Computed values

crystal  space group  system  method  result  observed
potassium hafnium fluoride  C2/c  -  r2SCAN+rVV10  shear modulus 25 GPa; Young's modulus 66 GPa  -
Cu4Mo5O17  P-1  -  HSEsol  volume 11.9 Å³/atom  volume = 12.15 Å³/atom (diffraction)
Fe₂VSe₃  P2₁/m  -  r2SCAN+rVV10  largest atomic moment 3.06 μB; magnetisation 0.00 T  -
Ni₃PdGe₄  P2₁/m  -  r2SCAN  density 8.48 g/cm³; energy above competing phases 17 meV/atom; cohesive energy 4.48 eV/atom; states at Fermi level 0.31 per eV per atom  -
SrRh₂Ga₃  Cmcm  -  r2SCAN  net moment 0.00 μB/atom  -
diruthenium phosphide  Pnma  -  r2SCAN  density 9.83 g/cm³; cohesive energy 5.77 eV/atom; states at Fermi level 0.477 per eV per atom  density = 9.855 g/cm³ (x-ray)
AgIn₂SbTe₂  I-4m2  neutral indium vacancy (V_In), In-rich  r2SCAN+rVV10  defect formation energy 2.03 eV  -
TeSO₅ (101) surface  P-1  -  r2SCAN  ionization energy 8.12 eV  -